First-principles data

A15 Nb3In, W substitutional on Nb (WNb), 1/24 substitution / optB86b-vdW / D(E) averaged from about 0.4 eV below to about 0.4 eV above EF: 1.303 states/eV per atom
TaV4Mo5 (P4/mmm) / r²SCAN / D(E) averaged from about 0.2 eV below to about 0.2 eV above EF: 0.762 states/eV per atom
tetragonal InAl3As4 (P-4m2, no. 115), neutral antisite In on the As sublattice (InAs) (site 2 of 5), 32-atom supercell, referenced to the pure elements / LDA (remark: doubtful: it includes the strain energy of another functional's geometry) / defect formation energy: 2.3 eV
orthorhombic Cu3ZnAl2 (Imma, no. 74) / r2SCAN+D3(BJ) / D(E) averaged from about 0.4 eV below to about 0.4 eV above EF: 0.173 states/eV per atom
tetragonal TaNi14Zn (P4/mmm, no. 123), neutral Ni-site vacancy (VNi) (site 4 of 5), periodic cell with 32 atoms / r²SCAN / D(E) averaged from about 0.4 eV below to about 0.4 eV above EF: 0.974 states/eV per atom / spin polarization near the Fermi level: -63.52 % / total magnetization of the cell: 13.27 μB / largest atomic spin magnetic moment: 0.914 μB
orthorhombic Na2SnBr4 (Cmmm, no. 65), In substitutional on Sn (InSn), 1/4 substitution / SevenNet-l3i5 (machine-learned potential) / ΔE_sub: 0.1 eV
Li2CdSb (Fm-3m), (110) surface, 7.1 Å film / r²SCAN / avg. NN distance rNN: 2.887 Å / film thickness (nucleus to nucleus): 4.915 Å / minimum interatomic distance: 2.860 Å
monoclinic In2Al3P2As3 (Cm, no. 8), neutral P-site vacancy (VP) (next to 2 Al and 2 In), periodic cell with 30 atoms / mBEEF (remark: doubtful) / total magnetization of the cell: 0.000 μB / largest atomic spin magnetic moment: 0.000 μB
CaWO4 (C2/c), Re substituting for W, 1 in 4 / HSE06 (remark: doubtful) / ΔE_sub: 3.1 eV
tetragonal Fe2Co (I4/mmm, no. 139), (110) face, film thickness 7.9 Å / r²SCAN / D(E) averaged from about 0.2 eV below to about 0.2 eV above EF: 0.571 states/eV per atom / spin polarization near the Fermi level: -54.55 % / largest atomic spin magnetic moment: 3.095 μB
tetragonal manganese aluminum (P4/mmm, no. 123), Bi substitutional on Mn (BiMn), with 25% bismuth / r²SCAN / D(E) averaged from about 0.4 eV below to about 0.4 eV above EF: 0.564 states/eV per atom / spin polarization near the Fermi level: -33.24 % / total magnetization of the cell: 9.371 μB / largest atomic spin magnetic moment: 3.326 μB
orthorhombic In2Ga3Al2Sb7 (Imm2, no. 44), neutral Ga-site vacancy (VGa) (site 3 of 3), periodic cell with 28 atoms / HSE06 / theoretical largest eigenvalue gap in the neighborhood of the Fermi level: 0.590 eV / theoretical E_gap (HOMO-LUMO): 0.000 eV
CsTeSe3 (P21/c), (001) surface, 13.1 Å film / HSE06 / electron affinity χ: 2.8 eV
trigonal tantalum disilicide (P3112, no. 151), Mg substitutional on Ta (MgTa), 1/9 substitution / r²SCAN / a: 4.776 Å / cell length c: 6.615 Å / ⟨d⟩ from the doped site to its 10 NNs: 2.730 Å / change in average atomic volume: 0.732 %
tetragonal SrPdP (I41md, no. 109) / PBEsol+DMFT / maximum long-time d-shell magnetic moment in the paramagnetic phase: 0.020 μB / largest instantaneous d-shell magnetic moment: 0.666 μB / quasiparticle mass enhancement factor m*/mb: 1.018
Ti2Si (P63/mmc), (10-10) surface, 15.2 Å film / HISS / WF: 4.1 eV
SrW2O6 (C2/m) / LDA / theoretical Eg^dir: 1.382 eV
orthorhombic Cd4ZnS4Te (Imm2, no. 44), neutral S-site vacancy (VS) (site 3 of 4), periodic cell with 30 atoms / r²SCAN / mean outward relaxation of the nearest neighbours around the defect: -0.210 Å / maximum host-atom displacement: 0.708 Å
HfSiO4 (I41/amd), Cu substituting for Hf, 1 in 8 / r2SCAN+rVV10 / ΔE_sub: 13.8 eV
tetragonal Cu2InAlS4 (I-42m, no. 121), (100) face, film thickness 13.5 Å / PET-MAD-S 1.6 (machine-learned potential) / surface energy per unit area: 1.0 J m-2
monoclinic Cd3SSe2 (Cc, no. 9) / HSE06 / volume: 28 Å^3/atom
monoclinic GaGe3C3N (Pm, no. 6) / PET-OMAD-S (machine-learned potential) / G_VRH: 135.1 GPa / VRH Young's modulus: 322.1 GPa / Hill-averaged Poisson ratio: 0.193 / empirically predicted hardness HV: 20.39 GPa / longitudinal sound velocity vl (polycrystalline): 7.719 km/s / isotropic aggregate VS: 4.763 km/s
tetragonal Ti2WNi (P4/mmm, no. 123), (110) face, film thickness 8.8 Å / r²SCAN / WF: 4.4 eV
Pd3Sn (I4/mmm), (100) surface, 6.1 Å film / GGA-PBEsol / WF: 4.7 eV
tetragonal Rh2PtIn (P4/mmm, no. 123), neutral Pt-site vacancy (VPt), 32-atom supercell, referenced to the pure elements / PET-OMAD-S (machine-learned potential) / defect formation energy: 1.7 eV
monoclinic lanthanum dititanate (C2/m, no. 12) / HISS / theoretical Eg^dir: 6.624 eV / harmonic average of the effective mass of holes over crystal directions: 1.453 mₑ [measured: La2Ti2O7 (monoclinic perovskite, P21): band gap 3.8 eV]
triclinic AsNbO4 (P-1, no. 2), neutral interstitial Nb (Nb_i), periodic cell with 36 atoms / PBEsol+DMFT / maximum long-time d-shell magnetic moment in the paramagnetic phase: 0.865 μB / largest instantaneous d-shell magnetic moment: 1.635 μB
tetragonal Cs2TcBr4I2 (I4/mmm, no. 139) / PET-OMAD-S (machine-learned potential) / lowest optical phonon frequency at Γ (imaginary shown as negative): 34.35 1/cm
SrScCuTe3 (Cmcm), (110) surface, 8.0 Å film / GGA-PBEsol / ionization potential (IP): 4.5 eV
TlSe-type InGaSe2 / r²SCAN / a: 8.119 Å / cell length c: 6.331 Å / crystal density: 5.451 g cm⁻³ / avg. NN distance rNN: 2.617 Å / mean Se–neighbor distance (2 nearest neighbors): 2.434 Å [measured: a = 8.051, c = 6.317 Å (X-ray diffraction)]
triclinic Sc5GeTe5 (P-1, no. 2), I substitutional on Te (ITe) (site 3 of 3), 1/15 substitution / LDA (remark: doubtful: it includes the strain energy of another functional's geometry) / ΔE_sub: 0.0 eV
rhombohedral MgNi4Ga3 (R-3m, no. 166), Si substitutional on Ga (SiGa) (8-fold site), 1/12 substitution / r²SCAN / ΔE_sub: -0.2 eV